crystal	space group	case	method	remark	result	measured
Pt4GeSi3	Pm	As substituting for Si (site 1 of 3), 8.33% As	DFT (PBE)	-	lattice parameter a 5.723 Å; b 3.672 Å; unit-cell parameter c 6.064 Å; mean distance between the dopant and its 8 nearest neighbours 2.745 Å; ΔV/V (per-atom volumes) 1.125 %	-
TiNbC2	R-3m	(11-20) surface, 6.2 Å film	DFT (PBE)	-	work function φ 3.88 eV	-
Si2GeSn	P3m1, no. 156	In(Si) (next to 1 Ge and 3 Sn), doped with 12.5% indium	r2SCAN meta-GGA	-	mean density of states in a window of roughly ±0.4 eV centred on EF 0.148 states/eV per atom	-
TiTa2NbAl12	Pmmm, no. 47	Al(Ta)^{0}, 32-atom supercell, referenced to the pure elements	r2SCAN meta-GGA	-	E_f 2.49 eV	-
ThRh2Si2 (100)	I4/mmm, no. 139	film 4.1 angstroms in thickness	DFT (PBEsol)	-	work function φ 4.47 eV	-
GeBiSbS4	R3m, no. 160	-	rev-vdW-DF2	-	lattice parameter a 3.932 Å; unit-cell parameter c 37.19 Å; D_calc 5.320 g/cm³; average distance from each atom to its closest neighbor 2.713 Å; average interlayer spacing 12.39 Å	-
InAlO3	R3c, no. 161	Zn(Al), sublattice concentration 1/8	DFT (PBE)	doubtful: it includes the strain energy of another functional's geometry	energy of substitution 5.68 eV	-
BaNb2O6	P-31m, no. 162	-	DFT (PBE)	-	ΔEf -2.87 eV atom⁻¹	-
BaHfZn2	P4/mmm	-	PET-MAD-S 1.6 (machine-learned potential)	-	cell volume per atom 23.7 Å3/atom	-
D022 TiAl3	I4/mmm	Hg substituting for Al (site 2 of 2), 1 in 27	PET-OMat-S (machine-learned potential)	-	energy of substitution 0.97 eV	-
CdZn2O3	P6_3mc, no. 186	V(Cd)^{0}, 36-atom supercell, referenced to the pure elements	MACE-MPA-0 (machine-learned potential)	-	E_f 3.88 eV	-
Heusler Ni2MnSn	Fm-3m	(110) surface, 6.4 Å film	DFT (PBE)	-	specific surface energy 1.25 J/m^2	-
Sc3Ga2N5	C2/m, no. 12	V(Ga)^{0}, cell size N_atoms = 30	PW91	doubtful	total spin magnetic moment of the cell 0.371 Bohr magnetons; maximum site-projected spin moment 0.091 Bohr magnetons	-
chalcopyrite CuAlSe2 (110)	-	film 5.9 angstroms in thickness	DFT (PBEsol)	-	specific surface energy 0.41 J/m^2	-
LiCrPBr	P3m1	Te substituting for Br, 1 in 9	DFT (PBE)	-	total spin magnetic moment of the cell 26 Bohr magnetons; maximum site-projected spin moment 3.403 Bohr magnetons	-
In2SnSiO7	Cm	-	DFT (PBE)	-	calculated band gap Eg 1.97 eV	-
InGa2P3	Cmc21	(110) surface, 11.6 Å film	r2SCAN meta-GGA	-	calculated lowest direct band-gap energy E_dir 2.027 eV	-
SnGe3	Cc	-	r2SCAN meta-GGA	-	average bond length from Sn to its 4 closest atoms 2.685 Å; average bond length from Ge to its 4 closest atoms 2.557 Å	-
Ga3AlO6	R3, no. 146	-	PBE+D3(BJ)	-	calculated band gap Eg 3.42 eV	Al0.5Ga1.5O3 (alloy, monoclinic beta, C2/m): band gap = 5.15 eV (film, XPS energy loss onset)
beta-GaSe	-	two-dimensional structure, 2-layer	MS2	-	CBM depth below vacuum 3.74 eV	GaSe (phase not stated): electron affinity = 3.35 eV
Ge6SiC	P3m1, no. 156	In(Ge) (site 3 of 6), sublattice concentration 1/24	rev-vdW-DF2	-	mean density of states in a window of roughly ±0.4 eV centred on EF 0.133 states/eV per atom	-
Ba2ZrTiO6	Pmm2, no. 25	-	DFT (PBEsol)	-	lattice parameter a 4.091 Å; b 8.085 Å; unit-cell parameter c 4.149 Å	-
Ba2LaTaO6	R-3, no. 148	Sn(Ta), sublattice concentration 1/4	WC	-	total spin magnetic moment of the cell 0.985 Bohr magnetons; maximum site-projected spin moment 0.096 Bohr magnetons	-
Ga4Al2As5N	Pm, no. 6	V(As)^{0} (site 2 of 5), 24-atom supercell, referenced to the pure elements	DFT-LDA	doubtful: it includes the strain energy of another functional's geometry	E_f 2.97 eV	-
B1 YSe	-	S(Se), sublattice concentration 1/16	r2SCAN meta-GGA	-	energy of substitution -0.53 eV	-
Pb2HfZrO6	R3m	neutral H interstitial, 30-atom cell	HSE06@PBE	-	calculated electronic gap between occupied and empty levels 1.046 eV; total spin magnetic moment of the cell 1 Bohr magnetons; maximum site-projected spin moment 0.153 Bohr magnetons	-
MnPd2Li (110)	Fm-3m, no. 225	film 6.4 angstroms in thickness	DFT (PBEsol)	doubtful	mean density of states in a window of roughly ±0.2 eV centred on EF 0.376 states/eV per atom	-
CoNiGeSi (010)	Pmc2_1, no. 26	film 5.8 angstroms in thickness	MACE-MPA-0 (machine-learned potential)	-	specific surface energy 2.04 J/m^2	-
MgBC (11-20)	P-6m2, no. 187	film 7.1 angstroms in thickness	PBE+D3(BJ)	-	mean density of states in a window of roughly ±0.2 eV centred on EF 0.193 states/eV per atom	-
C40 VSi2 (0001)	-	film 8.5 angstroms in thickness	RPBE	-	mean density of states in a window of roughly ±0.2 eV centred on EF 0.540 states/eV per atom; spin polarization near the Fermi level -11.27 %; maximum site-projected spin moment 1.141 Bohr magnetons	-
Na2Ga2Si3GeO12	P1, no. 1	-	MACE-MPA-0 (machine-learned potential)	-	compression modulus 107 GPa	-
half-Heusler YPtBi (110)	-	film 4.8 angstroms in thickness	DFT (PBEsol)	-	CBM depth below vacuum 3.48 eV	-